DFT results

Within CAM-B3LYP, Cr substituting for Bi (6-fold site) in BiO2 in P-1 (1 in 12) is found to have a calculated largest eigenvalue gap in the neighborhood of the Fermi level of 4.750 eV, a calculated energy of the lowest unoccupied state relative to the highest occupied state of 4.750 eV, a total magnetization of the cell of 1 μB and a maximum spin magnetic moment on a single atom of 0.956 μB. Experimentally, undoped BiO2 (C2/c) has an optical gap of 2.0 eV (at an unstated temperature). Within HSE06, an I(Te) center (next to 1 Ag, 1 In and 2 Mn) in AgMnInTe3 in P1, no. 1 (1 in 18) is found to have a calculated largest eigenvalue gap in the neighborhood of the Fermi level of 0.701 eV, a total magnetization of the cell of 1 μB and a maximum spin magnetic moment on a single atom of 4.591 μB. Within HISS, an isolated sheet of TiSn4S5Se5 is found to have a calculated largest eigenvalue gap in the neighborhood of the Fermi level of 1.326 eV and a calculated energy of the lowest unoccupied state relative to the highest occupied state of 1.326 eV. Within r2SCAN+D4, a Hg(Au) center in CsAuZnTe2 in Cmme, no. 67 (12.5% Hg) is found to have a calculated largest eigenvalue gap in the neighborhood of the Fermi level of 0.780 eV and a calculated energy of the lowest unoccupied state relative to the highest occupied state of 0.417 eV. Within HSE06, a Mg(In) center (6-fold site) in ordered In0.5Ga0.5S0.75Te0.25 in Pm, no. 6 (1 in 8) is found to have a calculated largest eigenvalue gap in the neighborhood of the Fermi level of 1.205 eV and a calculated energy of the lowest unoccupied state relative to the highest occupied state of 0.000 eV. Hg7Se2Te5 in P1, no. 1 was studied in r2SCANh (remark: doubtful), where its calculated largest eigenvalue gap in the neighborhood of the Fermi level equals 0.214 eV and its calculated energy of the lowest unoccupied state relative to the highest occupied state equals 0.214 eV. Within B3PW91, a Te(In) center in wolframite indium niobate (1 in 4) is found to have a calculated largest eigenvalue gap in the neighborhood of the Fermi level of 2.556 eV, a calculated energy of the lowest unoccupied state relative to the highest occupied state of 0.000 eV, a total magnetization of the cell of 1 μB and a maximum spin magnetic moment on a single atom of 0.279 μB. A H(i)^× center in LiScAs2O7 in C2, no. 5 (33-atom cell) was studied in ωB97X (remark: doubtful), where its calculated largest eigenvalue gap in the neighborhood of the Fermi level equals 6.843 eV. A Sr(Ba) center in LiBaAs in P-6m2, no. 187 (1 in 8) was studied in PBEsol, where its calculated largest eigenvalue gap in the neighborhood of the Fermi level equals 0.544 eV and its calculated energy of the lowest unoccupied state relative to the highest occupied state equals 0.544 eV. An In(Ga)^× center (site 2 of 7) in ordered In0.125Ga0.875As in Pm, no. 6 (32-atom cell) was studied in DD-RSH-CAM+SOC, where its calculated largest eigenvalue gap in the neighborhood of the Fermi level equals 1.044 eV and its calculated energy of the lowest unoccupied state relative to the highest occupied state equals 1.044 eV. Within r2SCAN+rVV10, Cd3Zn4SSe6 in Cm is found to have a calculated largest eigenvalue gap in the neighborhood of the Fermi level of 1.377 eV and a calculated energy of the lowest unoccupied state relative to the highest occupied state of 1.377 eV. Rb2NaZrOF5 in I4mm was studied in optB88-vdW, where its calculated largest eigenvalue gap in the neighborhood of the Fermi level equals 5.222 eV and its calculated energy of the lowest unoccupied state relative to the highest occupied state equals 5.222 eV.